First-principles data

With DFT (LDA), we obtain for ScAlN2 (P-6m2) a calculated density of 3.677 g/cm³, an avg. NN distance rNN of 2.012 Å, a length of lattice vector a of 3.485 Å, a unit-cell parameter c of 4.291 Å and a mean distance between the scandium site and the 5 closest atoms of 2.066 Å.
Calculations on ScB7N8 (P-6m2) with r2SCAN+D3(BJ) yield a calculated density of 2.453 g/cm³, an avg. NN distance rNN of 1.549 Å, a length of lattice vector a of 2.683 Å, a unit-cell parameter c of 25.27 Å and a mean distance between the scandium site and the 3 closest atoms of 1.549 Å.
With DFT-PBEsol, we obtain for MnCo8Ni (P3m1) (remark: doubtful) a calculated density of 9.479 g/cm³, an avg. NN distance rNN of 2.418 Å, a length of lattice vector a of 2.450 Å, a unit-cell parameter c of 19.72 Å and a mean distance between the manganese site and the 12 closest atoms of 2.421 Å.
Calculations on NdAuOS (P4/nmm, tetragonal) with DFT-PBEsol yield a calculated density of 9.553 g/cm³, an avg. NN distance rNN of 2.492 Å, a length of lattice vector a of 3.938 Å, a unit-cell parameter c of 8.727 Å and a mean distance between the gold site and the 8 closest atoms of 2.736 Å.
With DFT-PBEsol, we obtain for Ga3P2As (I-4m2, tetragonal) a calculated density of 4.580 g/cm³, an avg. NN distance rNN of 2.376 Å, a length of lattice vector a of 3.899 Å, a unit-cell parameter c of 16.50 Å and a mean distance between the gallium site and the 4 closest atoms of 2.386 Å.
Calculations on InAlO3 (R3, rhombohedral) with DFT-PBE yield a calculated density of 5.433 g/cm³, an avg. NN distance rNN of 1.970 Å, a length of lattice vector a of 5.146 Å and a unit-cell parameter c of 15.18 Å.
Calculations on CdHg3Te4 (P-4m2, tetragonal) with DFT-PBEsol yield a calculated density of 7.356 g/cm³, an avg. NN distance rNN of 2.819 Å, a length of lattice vector a of 4.621 Å, a unit-cell parameter c of 12.94 Å and a mean distance between the mercury site and the 4 closest atoms of 2.823 Å.
Calculations on cubic MgPb2TeO6 (+1% biaxial strain in the (001) plane) with DFT-PBE yield a calculated density of 8.265 g/cm³, an avg. NN distance rNN of 2.142 Å, a min. Pb–1NN distance of 2.858 Å, a maximum distance from Pb to its first-shell neighbors of 2.884 Å and a relative change in the (001) interplanar spacing of -0.835 %.
With DFT-PBEsol, we obtain for AuCu3-type YIn3 (Pm-3m, cubic) a calculated density of 7.553 g/cm³, an avg. NN distance rNN of 3.230 Å, a length of lattice vector a of 4.567 Å and a mean distance between the yttrium site and the 12 closest atoms of 3.230 Å. Experimentally, YIn3 (Pm-3m) has a = 4.592 Å (experimental value quoted from Havinga et al. 1970).
With DFT (r2SCAN), we obtain for Li2BiVO6 (P4/m, tetragonal) a calculated density of 5.527 g/cm³, an avg. NN distance rNN of 1.989 Å, a length of lattice vector a of 5.313 Å, a unit-cell parameter c of 3.936 Å and a mean distance between the vanadium site and the 6 closest atoms of 1.893 Å.
With DFT-PBEsol, we obtain for InGaAl2S6 (R3, rhombohedral) a calculated density of 3.891 g/cm³, an avg. NN distance rNN of 2.400 Å, a length of lattice vector a of 6.184 Å, a unit-cell parameter c of 16.66 Å and a first-shell ⟨d⟩ at the S site of 2.446 Å.
With PBE+D3(BJ), we obtain for NbReS3Te (P3m1, trigonal) a calculated density of 7.419 g/cm³, an avg. NN distance rNN of 2.480 Å, a length of lattice vector a of 3.279 Å, a unit-cell parameter c of 12.09 Å and a mean distance between the niobium site and the 6 closest atoms of 2.460 Å.
With DFT-PBE, we obtain for Cd5Zn3Te8 (Cm, monoclinic) a calculated density of 5.496 g/cm³, an avg. NN distance rNN of 2.749 Å, a length of lattice vector a of 29.92 Å, a lattice parameter b of 4.558 Å, a unit-cell parameter c of 7.915 Å and a ∠(a, c) of the conventional cell of 95.19 degrees.
With DFT-PBE, we obtain for LiAgSbNbO6 (R3, rhombohedral) a calculated density of 6.038 g/cm³, an avg. NN distance rNN of 2.028 Å, a length of lattice vector a of 5.401 Å, a unit-cell parameter c of 13.89 Å and a mean distance between the silver site and the 3 closest atoms of 2.305 Å.
With rev-vdW-DF2, we obtain for Pb2SbTaO6 (Pmm2, orthorhombic) a calculated density of 8.297 g/cm³, an avg. NN distance rNN of 2.068 Å, a length of lattice vector a of 3.961 Å, a lattice parameter b of 8.037 Å, a unit-cell parameter c of 5.112 Å and a mean distance between the antimony site and the 5 closest atoms of 2.217 Å.
With DFT-PBEsol, we obtain for ScTaC2 (Imma, orthorhombic) a calculated density of 9.132 g/cm³, an avg. NN distance rNN of 2.222 Å, a length of lattice vector a of 6.337 Å, a lattice parameter b of 9.011 Å and a unit-cell parameter c of 6.367 Å.